Simulation summary

- B3 zinc(II) oxide, +0.75% equibiaxial strain in (001): PET-MAD-S 1.6+D3(BJ) (machine-learned potential) cell volume per atom 11.7 A^3/atom; vs lab value: unstrained ZnO (P63mc): volume 11.90 Å³/atom (298 K, diffraction)
- IrCu (P-6m2): BLYP DOS near EF (about ±0.2 eV) 1.139 states/eV per atom, average band velocity magnitude at EF 3.094 10⁵ m/s, direction-averaged Drude plasma frequency 6.254 eV, ab-plane unscreened plasma frequency 7.094 eV, Drude plasma energy ħω_p along the c axis 4.084 eV, mean ρ0 × λ over crystal directions 6.411 10⁻¹⁶ Ω m²
- rock-salt PbSe (Fm-3m): GGA-PBEsol K0 54 GPa; vs lab value: bulk modulus 54 GPa (clausthalite)
- InAlP2 (P-4m2): HSE06@PBE calculated lowest direct bandgap 2.138 eV; vs lab value: Al0.5In0.5P (alloy, F-43m): smallest direct gap 2.69 eV (film, 5 K)